Simulation summary

GePb<sub>5</sub>S<sub>4</sub>Se<sub>2</sub> in C2/m
functional: rSCAN
calculated energy gap: 0.6 eV

AgCsO in Cmcm
functional: MACE-MPA-0 (machine-learned potential)
mean atomic volume: 31 A^3/atom
observed: AgCsO (I4/m): volume = 27.01 Å³/atom (diffraction)

CoCu<sub>3</sub> in Cmmm, +3% uniaxial deformation along [100]
functional: WC
magnetization M: 0.3 μB per atom

AsFPt, isolated sheet
functional: DFT (PBE)
remark: doubtful
CBM depth below vacuum: 4.1 eV

HgPbSe<sub>2</sub> in P3m1
functional: PET-MAD-S 1.6+D3(BJ) (machine-learned potential)
remark: without LO-TO splitting
highest Γ-point phonon frequency: 172 cm-1

BaSrTi<sub>2</sub>O<sub>6</sub> (BST50) in P4/mmm
functional: DFT (PBEsol)
calculated smallest valence-to-conduction band gap at the same k-point: 1.898 eV
observed: BaSrTi2O6 (alloy, Pm-3m): smallest direct gap = 3.96 eV (film, optical transmittance)

hafnium tin carbide MAX phase
functional: DFT (PBE)
volumetric mass density: 11.54 g/cm3
average nearest-neighbour interatomic distance: 2.485 Å
length of lattice vector a: 3.341 Å
cell length c: 14.52 Å
mean Sn-site bond distance (CN = 12): 3.210 Å
observed: density = 11.8 g/cm³, a = 3.3, c = 14.4 Å

Cd<sub>4</sub>O<sub>7</sub>Te in F-43m, fixed Hg<sub>4</sub>TeO<sub>7</sub> cell
functional: DFT (LDA)
calculated energy gap: 0.0 eV

CSi<sub>3</sub> in P3m1
functional: DFT (PBEsol)
density of states N(E) averaged over approximately E<sub>F</sub> ± 0.2 eV: 0.252 states/eV per atom
average Fermi velocity: 5.624 10⁵ m/s

TaGeSi in Cm
functional: PW91
density of states N(E) averaged over approximately E<sub>F</sub> ± 0.2 eV: 0.263 states/eV per atom

SrFe2ZrO6 in Imm2
functional: MACE-MPA-0 (machine-learned potential)
mean atomic volume: 12 A^3/atom

davemaoite (calcium metasilicate) in Pm-3m
functional: revPBE
calculated smallest valence-to-conduction band gap at the same k-point: 4.037 eV

Mg<sub>4</sub>S<sub>2</sub>SeTe in Imma, Imma atomic arrangement with 46% mixed pairs
functional: DFT (PBE)
mean atomic volume: 21 A^3/atom

K3Sb in P63/mmc, +1% biaxial strain in the (0001) plane
functional: DFT (PBEsol)
calculated energy gap: 0.4 eV
observed: K3Sb (hexagonal, Na3As type, P63/mmc): band gap = 1.1 eV (n-type)

Al<sub>2</sub>NbNi<sub>4</sub>Ti in R-3m
functional: DFT (PBE)
mean atomic volume: 13 A^3/atom

berthierite (FeSb2S4) in Pnma, +1.2% biaxial strain in the (001) plane
functional: DFT (PBEsol)
mean atomic volume: 19 A^3/atom
observed: unstrained FeSb2S4 (Pnma): volume = 21.77 Å³/atom (diffraction)

wurtzite boron nitride
functional: AM05
calculated energy gap: 5.1 eV
observed: BN (phase not stated): band gap = 6.4 eV (300 K, indirect)

HgSe<sub>5</sub>TeZn<sub>5</sub> in P3m1
functional: Stillinger-Weber (force field)
lowest zone-center optical phonon frequency (negative if imaginary): 30.29 cm-1

AlGa<sub>2</sub>N<sub>3</sub> in P3m1, uniaxial ε_[11-20] = +3%, ε<sub>⊥</sub> = 0
functional: DFT (LDA)
static k value: 10

Sn5Si3 in P3m1
functional: GFN1-xTB (tight binding)
c<sub>44</sub>: 15.82 GPa
Poisson's ratio from the Hill-averaged bulk and shear moduli: 0.346
Vickers hardness H<sub>V</sub> from an empirical formula: 2.659 GPa
polycrystalline longitudinal elastic wave velocity v<sub>l</sub>: 3.939 km/s
aggregate shear-wave velocity V<sub>S</sub>: 1.909 km/s
θ<sub>D</sub> from the mean sound velocity: 207.6 K

GeOs<sub>4</sub>Si<sub>3</sub> in R3
functional: DFT (PBE)
remark: doubtful
conduction-band effective mass: 1.26 m_0

As<sub>5</sub>Ga<sub>3</sub>Sb<sub>2</sub> in Cm
functional: DFT (LDA)
remark: doubtful: the cells may differ in a second way, such as a distortion that only some of them made, so their differences needn't come from the stated change
E<sub>form</sub>: -0.1 eV atom⁻¹

AgAuGa<sub>2</sub>O<sub>4</sub> in P-6m2
functional: MACE-MPA-0 (machine-learned potential)
remark: without LO-TO splitting
highest Γ-point phonon frequency: 604 cm-1

CsCl-type CoSi in Pm-3m
functional: DFT (r2SCAN)
bulk modulus K: 219 GPa
observed: CoSi (P213): bulk modulus = 207 GPa